Computed values

NbVSe4 in P2/m; r2SCAN; calculated bandgap energy: 0.00 eV
SrPb2(PF6)F5 in P1; r2SCAN; calculated bandgap energy: 5.36 eV
Ca2BiH in P4/nmm; HSE06; calculated bandgap energy: 0.85 eV
Zn2P2S6 in C2/m; r2SCANh; calculated bandgap energy: 3.17 eV [expt.: optical gap = 3.3 eV (taking the gap as direct, at room temperature, from a Tauc plot of absorption, on a single crystal)]
Ca2LaF7 in Imm2; HSE06; calculated bandgap energy: 8.74 eV
LiRuF4 in P21/c; HSE06; calculated bandgap energy: 2.83 eV
CaGe2Cl4 in P-3m1; DD-r2SCANH with spin-orbit coupling; calculated bandgap energy: 1.54 eV
RbBaAuC4 in R3m; DD-r2SCANH with spin-orbit coupling; calculated bandgap energy: 5.00 eV
Pb2OI2 in Ibam; HSE06; calculated bandgap energy: 2.80 eV
BaPbBr4 in Pmn21; HSE06; calculated bandgap energy: 3.97 eV
Rb4EuSi2Te6 in R3; PBE; calculated bandgap energy: 0.59 eV
LaAuIn in P-6m2; r2SCAN; calculated bandgap energy: 0.00 eV
Ra2AcNbO6 in R3; r2SCANh; calculated bandgap energy: 4.44 eV
SrBe2N2 in I4/mcm; DD-r2SCANH with spin-orbit coupling; calculated bandgap energy: 3.80 eV
Rb4RaAs2 in Pnma; r2SCAN+rVV10; calculated bandgap energy: 0.14 eV
Al3O3N in R-3m; HSE06; calculated bandgap energy: 5.90 eV
Hf4Sb2H in I4mm; r2SCAN; calculated bandgap energy: 0.00 eV
BiCdS2Cl in Pnma; evGW0; calculated bandgap energy: 3.14 eV
copper(II) bromide in C2/m; HSE06+D3; calculated bandgap energy: 2.04 eV
fcc lanthanum; r2SCAN; calculated bandgap energy: 0.00 eV [expt.: band gap = 0 eV (fcc, a metal, no gap)]
SBr3Cl in I-43m; r2SCAN+rVV10; calculated bandgap energy: 2.02 eV
RbHfO2F in Pmma; HSE06; calculated bandgap energy: 5.65 eV
Zr2N2Te in P63/mmc; HSE06; calculated bandgap energy: 0.00 eV
RbMnCrSe2 in P3m1; HSE06; calculated bandgap energy: 0.36 eV
Pb2ZnF6 in P21/c; HSE06; calculated bandgap energy: 6.09 eV
AgCu2PS4 in Pmn21; HSE06; calculated bandgap energy: 2.43 eV
Sn2SeS in P21/m; vdW-DF-cx; calculated bandgap energy: 0.53 eV
Ag2Te4IBr in P1; HSE06; calculated bandgap energy: 1.70 eV
KPSe2S in Immm; DD-r2SCANH with spin-orbit coupling; calculated bandgap energy: 2.52 eV
KSnCl3 in Pm-3m; HSEsol; calculated bandgap energy: 1.01 eV
Hf2IBr3 in Pmn21; HSE06; calculated bandgap energy: 1.10 eV
Li2Ag4O3 in C2/m; TASK; calculated bandgap energy: 1.63 eV